{"formula": "alpha-quartz germanium(IV) oxide", "sg": "P3_121", "experimental value": "band gap = 6.6 eV (hexagonal, quartz type)", "xc": "WC", "calculated Eg^dir [eV]": 3.036}
{"formula": "orthorhombic InGaN2", "sg": "Pmc2_1", "experimental value": "In0.5Ga0.5N (alloy, wurtzite, P63mc): band gap = 1.75 eV (film, 295 K, optical absorption)", "xc": "HSE06@PBE", "calculated Eg^dir [eV]": 1.377}